Computed values

Al1 Fe1 La2 O6 (space group P4/mmm) by PBEsol -> unit-cell edge length a 3.779 Å, cell parameter along the c axis 7.621 Å, ρ_calc 6.969 g/cc, average nearest-neighbour interatomic distance 2.043 Å
C5 Si7 (space group P3m1) by MACE-MPA-0 (machine-learned potential) -> volume 11.8 Å³/atom
LuTaO4 (space group P-4m2) by PW91 -> volume 11.3 Å³/atom [expt.: LuTaO4 (P2/c): volume 11.92 Å³/atom (diffraction)]
Mg1 O12 Sr5 V3 (space group P31m) by PBE+U -> unit-cell edge length a 9.888 Å, cell parameter along the c axis 3.377 Å
Al1 As1 P1 Tl1 (space group P3m1) by PET-OMAD-S (machine-learned potential) -> volume 24.9 Å³/atom
As2 Ga4 P1 Sb1 (space group I4̄2m) by GFN1-xTB (tight binding) -> volume 24.7 Å³/atom
Cu1 Pt1 Sn2 (space group P3̄m1), -1.6% biaxial strain in the (0001) plane by PET-OMAD-S (machine-learned potential) -> E_strained − E_unstrained 5.492 meV per atom, mean in-plane stress (negative in compression) -2.793 GPa
Mo1 Te4 W1 (space group P6̄m2) by rev-vdW-DF2 -> second-order elastic constant C33 46.88 GPa, second-order elastic constant C44 20.87 GPa, VRH Poisson's ratio 0.185
CsNiCl3 (space group P63/mmc) by LDA -> magnetization M 0.40 Bohr magnetons per atom
Ga1 In3 P4 (space group R3m), +3% uniaxial strain along [0001] by LDA -> me* 0.04 m_e
β-BiI, started as C2/m (form 1) by PBE+D3(BJ) -> formation enthalpy -0.50 eV per atom [expt.: formation enthalpy -13.33 kcal/mol (298 K)]
Cu3TaAs2I2 (space group Cmm2), +1.5% biaxial strain in the (010) plane, other dimensions held by PBEsol -> me* 1.31 m_e
Co2 Cu4 Pt1 Ru1 (space group P4mm) by SevenNet-0 (machine-learned potential) -> second-order elastic constant C44 46.65 GPa, VRH Poisson's ratio 0.391, isotropic aggregate VP 4.443 km/s, aggregate shear-wave velocity VS 1.880 km/s, ΘD (elastic) 273.5 K
Cd2 Pb1 S1 Se2 (space group P3̄m1), +1.2% biaxial strain in the (0001) plane by WC -> E_strained − E_unstrained 1.975 meV per atom, mean in-plane stress (negative in compression) 1.122 GPa
Ge1 O3 Zr1 (space group Pm3̄m), on the lattice of SnZrO3 by LAK -> VRH Poisson's ratio 0.300, isotropic aggregate VP 6.966 km/s, aggregate shear-wave velocity VS 3.724 km/s, ΘD (elastic) 505.4 K
Ba2 O9 Sr1 Ti3 (space group P4/mmm) by MACE-MPA-0+D3(BJ) (machine-learned potential) -> volume 12.6 Å³/atom
Hf1 N2 Zr1 (space group P4/mmm), on the lattice of HfTiN2 by PET-OMat-S (machine-learned potential) -> VRH shear modulus G 167.1 GPa, aggregate Young's modulus Y (VRH) 437.8 GPa, second-order elastic constant C11 591.6 GPa, second-order elastic constant C12 381.3 GPa, second-order elastic constant C13 172.2 GPa, second-order elastic constant C33 820.9 GPa
YAlBN3 (space group P3m1) by MACE-MPA-0 (machine-learned potential) -> volume 11.4 Å³/atom
L10 PdAu by EAM (force field) -> relative energy E_rel (reference: R3̄m ordering) -10.60 meV per atom
Hf1 O4 Ti1 (space group Pmn2₁), at 4 GPa by PET-MAD-S 1.6 (machine-learned potential) -> volume 11.3 Å³/atom
epsilon-Ag3Sn (space group Pmmn) by PBE -> distance from silver to the furthest atom in its first coordination sphere 3.066 Å
CoPd (space group P4/mmm) by PBEsol -> volume 12.8 Å³/atom
Co5 Ir1 Mo1 Ta1 (space group Amm2), +2% biaxial strain in the (001) plane by PBE -> unit-cell edge length a 4.267 Å, unit-cell parameter b 5.362 Å, cell parameter along the c axis 8.886 Å, ρ_calc 12.48 g/cc, average nearest-neighbour interatomic distance 2.523 Å, d_min(Ir–first shell) 2.489 Å
SrCuNiAs2 (space group I-4m2), +0.75% biaxial strain in the (110) plane by PET-OMat-S (machine-learned potential) -> E_strained − E_unstrained 0.634 meV per atom, mean in-plane stress (negative in compression) 0.732 GPa
Lu1 O7 Sc1 Si2 (space group C2), +0.8% biaxial strain in the (010) plane by B3LYP -> calculated band gap Eg 6.99 eV
Cd2 Cu1 Mg1 O4 (space group Amm2) by SCAN -> magnetization M 0.12 Bohr magnetons per atom
wurtzite GaAs (space group P63mc), +3% biaxial strain in the (0001) plane by PBE -> lowest q = 0 optical phonon frequency ν_opt (minus sign if imaginary) 52.43 cm-1
pyrargyrite Ag3SbS3 (space group R3c), +1.2% biaxial strain in the (0001) plane by LDA -> (0001) out-of-plane strain -2.113 %
N3 Sc2 Y1 (space group Immm) by SevenNet-l3i5 (machine-learned potential) (remark: without LO-TO splitting) -> ω_max(Γ) 555 cm-1
W5N6 (space group P63/mcm) by PBE -> calculated band gap Eg 0.00 eV
Bi5SbSeTe8, sheet, +1% biaxial strain in its plane by HSE06@PBE -> calculated band gap Eg 1.06 eV
Hf1 O4 Si1 (space group Cmmm) by r2SCAN (remark: without LO-TO splitting) -> ω_max(Γ) 878 cm-1 [expt.: Hf1 O4 Si1 (I41/amd): highest zone-centre phonon 1022 cm⁻¹ (powder, Raman spectroscopy)]